Computed values

formula; symmetry; experiment; method; volume [Å³ per atom]
wolframite-type MnMoO4; P2/c; MnMoO4 (C2/m): volume 14.23 Å³/atom (diffraction); HSE06; 11.4